DFT results

[PBEsol] zinc-blende cadmium telluride, biaxially strained by +1% in the (110) plane: density ρ = 5.761 g/cm³, average nearest-neighbor distance = 2.818 Å, smallest first-neighbour distance of cadmium = 2.818 Å, maximum first-shell bond length around cadmium = 2.826 Å, perpendicular strain ε⊥ along the (110) normal = -0.920 %; vs measured: unstrained CdTe (cubic, F-43m): density = 5.85 g/cm³
[LDA] NaTaSO2 (P4/mmm), biaxially strained by +1% in the (110) plane (remark: doubtful): harmonic average of the effective mass of holes over crystal directions = 0.465 m0
[SevenNet-l3i5+D3(BJ) (machine-learned potential)] In3GaAl2Sb6 (Cm): formation energy = -0.05 eV per atom
[r2SCAN] MgMn2F8 (I422): maximum atom-resolved spin moment = 3.760 Bohr magnetons
[PW91] Mg2CdCaTe4 (Cm): electron effective mass m* = 0.18 m0
[PBE] Mn12Ni9Tl2P6 (Fm-3m): unit-cell edge length a = 11.12 Å
[PET-MAD-S 1.6 (machine-learned potential)] cubic lead titanate (Pm-3m): V/N = 12.2 A^3/atom; vs measured: PbTiO3 (P4mm): volume = 12.68 Å³/atom (298 K, diffraction)
[HSE06@PBE] Sr2Pb2O3S (Fmm2), biaxially strained by -0.8% in the (001) plane: calculated smallest direct gap = 1.423 eV
[PET-MAD-S 1.6 (machine-learned potential)] copper diselenide (CuSe2) (Pnnm), biaxially strained by +0.8% in the (001) plane: E(ε) − E(0) = 0.862 meV atom⁻¹, half-trace of the in-plane stress tensor (compression negative) = 0.864 GPa
[PBEsol] titanium orthosilicate (TiSiO4) (C2/m), ε_[010] = -1.5%, uniaxial: V/N = 9.9 A^3/atom
[r2SCAN] alpha-tungsten monoboride: unit-cell edge length a = 3.133 Å, lattice constant c = 16.90 Å, density ρ = 15.59 g/cm³, average nearest-neighbor distance = 2.103 Å, smallest first-neighbour distance of tungsten = 2.320 Å, maximum first-shell bond length around tungsten = 2.484 Å; vs measured: a = 3.115, c = 16.93 Å (α, MoB type), density = 15.74 g/cm³ (δ, tetragonal, theoretical (X-ray) density)
[LDA] Ag2PdPbO4 (I-4m2): density of electronic states g(E) within roughly 0.2 eV on either side of the Fermi level = 0.420 states/eV per atom